trigonal magnesium zinc oxide MgZn2O3 [P3m1, trigonal], +2% biaxial strain in the (0001) plane | r2SCANh | calculated minimum direct band gap 2.602 eV [measured: MgZn2O3 (alloy, P63mc): band gap = 3.99 eV (film, optical transmission)]